SnAs2S2Te2 in I-4m2 by PBE → average DOS within approximately ±0.2 eV of the Fermi level 0.603 states/eV per atom
Nb2AsP in Imm2, +4.5% shear strain between [010] and [100] by vdW-DF-cx (remark: doubtful) → average DOS within approximately ±0.2 eV of the Fermi level 0.180 states/eV per atom, Fermi velocity averaged over the Fermi surface 3.005 10⁵ m/s
TiWN₂ in P-6m2, no. 187, biaxially strained by -1% in the (0001) plane by PBEsol (remark: doubtful: the average over energy may be far from the value at the Fermi level itself, and can even change the other way) → average DOS within approximately ±0.2 eV of the Fermi level 0.438 states/eV per atom
MnP-type FeP in Pnma by r²SCAN (remark: doubtful) → average DOS within approximately ±0.2 eV of the Fermi level 0.084 states/eV per atom
rocksalt manganese telluride by PBE (remark: not the ground state) → average DOS within approximately ±0.2 eV of the Fermi level 0.654 states/eV per atom, Fermi velocity averaged over the Fermi surface 5.247 10⁵ m/s, spin polarization near E_F -22.66 %, max. atomic spin moment m_s 4.023 μ_B, ρ × λ (directional average) 13.06 10⁻¹⁶ Ω m² [expt.: MnTe (hexagonal NiAs type, P63/mmc): ordered moment = 4.8 μB (for Mn, neutron diffraction)]
CuPtS₂ in P-3m1, no. 164 by PBEsol → average DOS within approximately ±0.2 eV of the Fermi level 0.488 states/eV per atom, Fermi velocity averaged over the Fermi surface 5.324 10⁵ m/s
A15 Mo₃Ga in Pm-3n, no. 223 by PW91 → average DOS within approximately ±0.2 eV of the Fermi level 0.476 states/eV per atom
ScCdGe in P63mc by PW91 → average DOS within approximately ±0.2 eV of the Fermi level 0.426 states/eV per atom